NaAlSi in Cmme, under -1% of biaxial strain in the (110) plane
functional: rSCAN
density of states within about 0.4 eV of the Fermi energy: 0.105 states/eV per atom

Bi1 Sb1 Se1 Te2 in C2/m, no. 12, 2D form, 1 layer
functional: PBE+D3(BJ)
EA: 4.34 eV

Ag1 F2 H1 in R-3m, no. 166, Mn<sub>Ag</sub> center, 1 in 8
functional: PBEsol
remark: doubtful: the moment doesn't fit the electron count, so bands are partly filled on this k-mesh
net spin magnetic moment per cell: 5.089 μB
largest on-site spin moment: 4.180 μB

ordered Ga<sub>0.75</sub>Al<sub>0.25</sub>P in Pmm2, no. 25, Al<sub>Ga</sub><sup>0</sup> center (site 2 of 2), 32-atom cell, from the pure elements
functional: PET-MAD-S 1.6 (machine-learned potential)
E<sub>f</sub>: -0.42 eV

N3 Ti2 Zr1 in Immm, no. 71
functional: PET-OMAD-S (machine-learned potential)
lowest optical phonon frequency at Γ (imaginary shown as negative): 191.8 cm^-1

MoSTe in Cm, sheet, 2 layers
functional: r2SCAN
valence band maximum below the vacuum level: 5.08 eV

antimonselite (Sb<sub>2</sub>Se<sub>3</sub>), 2D form, 1 layer
functional: PBE0@PBE
EA: 3.86 eV
observed: Sb2Se3 (Pnma): electron affinity 4.15 eV

Se1 V1 in P6<sub>3</sub>/mmc, no. 194, (11-20) face, 5.5 Å film
functional: r2SCAN+rVV10
remark: not the ground state
calculated band gap: 0.00 eV

ordered Hf<sub>0.5</sub>Zr<sub>0.5</sub>SnS<sub>2</sub>Se<sub>2</sub> in P3m1, no. 156
functional: LDA
calculated largest energy gap near the Fermi level: 0.519 eV
calculated electronic gap between occupied and empty levels: 0.519 eV

ordered AlSe<sub>0.5</sub>S<sub>0.5</sub> in P-6m2, no. 187, v<sub>Se</sub><sup>0</sup> center, 32-atom cell
functional: PBE+D3(BJ)
calculated largest energy gap near the Fermi level: 0.824 eV
calculated electronic gap between occupied and empty levels: 0.824 eV

B4N3P in R-3m, sheet, 2 layers
functional: HSE06@PBE
EA: 2.70 eV

ordered Ga<sub>0.6</sub>Al<sub>0.4</sub>P<sub>0.4</sub>As<sub>0.6</sub> in Imm2, no. 44
functional: PET-OMat-S (machine-learned potential)
V/N: 22.5 Å³/atom

Hf1 O6 Sn1 Zn2 in R3, no. 146, v<sub>O</sub><sup>0</sup> center (3-fold site), 40-atom cell, from the pure elements
functional: PBEsol
E<sub>f</sub>: 4.38 eV

K1 Mo3 Se3 in P6<sub>3</sub>/m, no. 176, Cl<sub>Se</sub> center, 1 in 12
functional: r2SCAN+D3(BJ)-ATM
remark: doubtful
energy of substitution: 0.52 eV

w-BN in P63mc
functional: WC
V/N: 5.9 Å³/atom
observed: BN (F-43m): volume 5.91 Å³/atom (diffraction)

C3 N1 Ti4 in R-3m, no. 166
functional: PBE
density of states within about 0.4 eV of the Fermi energy: 0.216 states/eV per atom